{"compound": "ilmenite nickel titanium oxide", "lab value": "a = 5.044, c = 13.819 Å (ilmenite)", "method": "GGA-PBE", "lattice constant a [Å]": 5.059, "lattice constant c [Å]": 13.842}
{"compound": "tetragonal sodium tetrahydridoborate", "space_group": "P42/nmc", "lab value": "a = 4.332 Å (low-temperature tetragonal, below 190 K, X-ray diffraction)", "method": "SCAN", "lattice constant a [Å]": 4.264, "lattice constant c [Å]": 5.762}
{"compound": "skutterudite cobalt triantimonide", "lab value": "a = 9.034 Å (skutterudite, 298 K)", "method": "LAK", "lattice constant a [Å]": 9.250}
{"compound": "Heusler Pd2MnSn", "lab value": "a = 6.38 Å (L21, 298 K)", "method": "r2SCAN+rVV10", "lattice constant a [Å]": 6.362}
{"compound": "TlSe-type thallium monosulfide", "lab value": "a = 7.79, c = 6.8 Å (TlSe type (B37), tetragonal, X-ray diffraction)", "method": "BLYP", "lattice constant a [Å]": 8.331, "lattice constant c [Å]": 7.172}
{"compound": "SrCu2O2", "space_group": "I41/amd", "lab value": "a = 5.469, c = 9.826 Å (powder)", "method": "LDA", "lattice constant a [Å]": 5.328, "lattice constant c [Å]": 9.653}
{"compound": "Tl2Hg3Se4", "space_group": "C2/c", "method": "BLYP", "remark": "it relaxed far from the starting structure", "lattice constant a [Å]": 13.799, "lattice constant b [Å]": 7.056, "lattice constant c [Å]": 17.990, "cell angle β [degrees]": 113.02}
{"compound": "Fe7C3", "space_group": "Pnma", "lab value": "a = 4.537, b = 6.892, c = 11.913 Å (diffraction, on the paper's own axes)", "method": "PBE+D3", "lattice constant a [Å]": 4.472, "lattice constant b [Å]": 6.795, "lattice constant c [Å]": 11.634}
{"compound": "iron(III) selenite", "space_group": "P63/m", "lab value": "a = 7.872, c = 7.326 Å (single crystal, single-crystal X-ray diffraction)", "method": "rVV10", "lattice constant a [Å]": 7.898, "lattice constant c [Å]": 7.450}
{"compound": "CsCl-type HfRh", "lab value": "a = 3.227 Å (experimental value quoted from Pearson's Handbook)", "method": "PBE0", "lattice constant a [Å]": 3.258}
{"compound": "tellurium(IV) iodide", "space_group": "I41/amd", "lab value": "a = 16.12, c = 11.2 Å (tetragonal, X-ray diffraction)", "method": "optB86b-vdW", "lattice constant a [Å]": 16.842, "lattice constant c [Å]": 11.721}
{"compound": "marcasite-type iron diselenide", "lab value": "a = 4.8 Å (oP6, on the paper's own axes)", "method": "HSE", "lattice constant a [Å]": 4.754, "lattice constant b [Å]": 5.778, "lattice constant c [Å]": 3.610}
{"compound": "Ag7PbP3S12", "space_group": "P21/c", "method": "MS2", "lattice constant a [Å]": 10.750, "lattice constant b [Å]": 9.776, "lattice constant c [Å]": 21.496, "cell angle β [degrees]": 118.85}
{"compound": "Cr2(SO4)3", "space_group": "R-3", "lab value": "a = 8.132, c = 21.943 Å (hexagonal)", "method": "BEEF-vdW", "lattice constant a [Å]": 8.239, "lattice constant c [Å]": 22.308}
{"compound": "FeB-type hafnium monosilicide", "lab value": "a = 6.889, b = 3.772, c = 5.223 Å (diffraction, on the paper's own axes)", "method": "r2SCANh", "lattice constant a [Å]": 6.868, "lattice constant b [Å]": 3.768, "lattice constant c [Å]": 5.220}
{"compound": "δ-titanium(II) hydride", "lab value": "a = 4.458 Å (fcc, X-ray diffraction)", "method": "HSE", "lattice constant a [Å]": 4.380}
{"compound": "scheelite-type NaIO4", "space_group": "I41/a", "lab value": "a = 5.32, c = 11.93 Å (scheelite type)", "method": "r2SCAN+D3", "lattice constant a [Å]": 5.275, "lattice constant c [Å]": 11.717}
{"compound": "LuFe2O4", "space_group": "R-3m", "lab value": "a = 3.437 Å ((1,1)-type)", "method": "LAK", "lattice constant a [Å]": 3.455, "lattice constant c [Å]": 25.270}
{"compound": "praseodymium monoarsenide", "space_group": "Fm-3m", "lab value": "a = 6 Å (NaCl type (B1))", "method": "r2SCAN+D3", "lattice constant a [Å]": 6.062}
{"compound": "wolframite indium orthoniobate", "lab value": "a = 4.836, b = 5.771, c = 5.144 Å (powder X-ray diffraction, on the paper's own axes)", "method": "r2SCAN+rVV10", "lattice constant a [Å]": 4.849, "lattice constant b [Å]": 5.775, "lattice constant c [Å]": 5.140, "cell angle β [degrees]": 91.01}
{"compound": "diamond (carbon)", "lab value": "a = 3.567 Å (diamond, 298 K, natural specimen, X-ray diffraction)", "method": "PBE+D3", "lattice constant a [Å]": 3.557}
{"compound": "Cs2HgSn3S8", "space_group": "P212121", "lab value": "a = 7.667, b = 12.341, c = 17.901 Å (293 K, diffraction, on the paper's own axes)", "method": "revPBE", "remark": "it relaxed far from the starting structure", "lattice constant a [Å]": 8.053, "lattice constant b [Å]": 14.598, "lattice constant c [Å]": 18.660}
{"compound": "CsNbB2O6", "space_group": "Pmn21", "lab value": "a = 7.527, b = 3.988, c = 9.717 Å (diffraction, on the paper's own axes)", "method": "BEEF-vdW", "lattice constant a [Å]": 7.631, "lattice constant b [Å]": 4.131, "lattice constant c [Å]": 9.857}
{"compound": "orpiment (diarsenic trisulfide)", "space_group": "P21/c", "lab value": "a = 4.22, b = 9.57, c = 11.46 Å (monoclinic layered orpiment, powder XRD, on the paper's own axes)", "method": "SCAN", "lattice constant a [Å]": 4.396, "lattice constant b [Å]": 9.934, "lattice constant c [Å]": 12.189, "cell angle β [degrees]": 110.67}
{"compound": "A15 Mo3Ga", "lab value": "a = 4.943 Å (β-W type)", "method": "GGA-PBE", "lattice constant a [Å]": 4.966}
{"compound": "niningerite (magnesium monosulfide)", "lab value": "a = 5.203 Å (powder, X-ray diffraction)", "method": "r2SCANh", "lattice constant a [Å]": 5.198}
{"compound": "sodium lutetium sulfide", "space_group": "R-3m", "lab value": "a = 3.891 Å (X-ray diffraction)", "method": "RPBE", "lattice constant a [Å]": 3.952, "lattice constant c [Å]": 20.388}
{"compound": "MgNb2O6", "space_group": "Pbcn", "lab value": "a = 14.188, b = 5.7, c = 5.033 Å (diffraction, on the paper's own axes)", "method": "RPBE", "lattice constant a [Å]": 14.460, "lattice constant b [Å]": 5.867, "lattice constant c [Å]": 5.106}
{"compound": "yttrium hexaboride", "space_group": "Pm-3m", "lab value": "a = 4.1 Å (single crystal, X-ray diffraction)", "method": "PBE+D3", "lattice constant a [Å]": 4.067}
{"compound": "Hf2Au", "space_group": "I4/mmm", "lab value": "a = 3.231, c = 11.606 Å (X-ray powder diffraction)", "method": "revPBE+D3", "lattice constant a [Å]": 3.202, "lattice constant c [Å]": 11.616}
{"compound": "gadolinium ferrite perovskite", "lab value": "a = 5.598, b = 7.671, c = 5.352 Å (295 K, powder XRD, on the paper's own axes)", "method": "rVV10", "lattice constant a [Å]": 5.711, "lattice constant b [Å]": 7.699, "lattice constant c [Å]": 5.374}
{"compound": "ferruccite (NaBF4)", "space_group": "Cmcm", "lab value": "a = 6.842, b = 6.272, c = 6.795 Å (293 K, synchrotron powder XRD, on the paper's own axes)", "method": "vdW-DF2", "lattice constant a [Å]": 6.842, "lattice constant b [Å]": 6.235, "lattice constant c [Å]": 6.840}